{"formula": "Ta₃Mo", "sg": "P4/mmm, #123", "case": "-1.5% (001) biaxial strain", "xc": "PET-OMAD-S (machine-learned potential)", "softest optical mode frequency at q = 0 (negative if unstable) [cm^-1]": 113.2}
{"formula": "Zn2ZrTiO6", "sg": "C2/m", "case": "+2% biaxial strain in the (001) plane", "xc": "DFT (PBE)", "volume [Å^3/atom]": 13.1}
{"formula": "rock-salt TaC", "sg": "Fm3̄m, #225", "xc": "DFT (LDA)", "volume [Å^3/atom]": 10.7, "expt.": "volume 11.04 Å³/atom (diffraction)"}
{"formula": "AuSn₈Sb", "sg": "C222, #21", "case": "-2.4% (001) biaxial strain", "xc": "DFT (PBE)", "volume [Å^3/atom]": 27.9}
{"formula": "W₂Ta₂Si₃Ge", "sg": "Pmm2, #25", "xc": "DFT (PBEsol)", "computed electronic band gap [eV]": 0.00}
{"formula": "LiAlSn₂O₆", "sg": "R3, #146", "xc": "SevenNet-l3i5 (machine-learned potential)", "elastic stiffness c44 [GPa]": 70.90, "VRH Poisson's ratio": 0.271, "v_L (polycrystal) [km/s]": 6.632, "polycrystalline transverse sound velocity [km/s]": 3.716, "Debye temperature (elastic) [K]": 554.9}
{"formula": "laurite (RuS₂)", "xc": "DFT (PBEsol)", "volume [Å^3/atom]": 14.5, "expt.": "volume 14.72 Å³/atom (diffraction)"}
{"formula": "NaCl-type CeO", "case": "-1% (111) biaxial strain", "xc": "DFT (PBE)", "remark": "doubtful", "near-Fermi-level density of states (DOS, window half-width ≈ 0.2 eV) [states/eV per atom]": 2.497}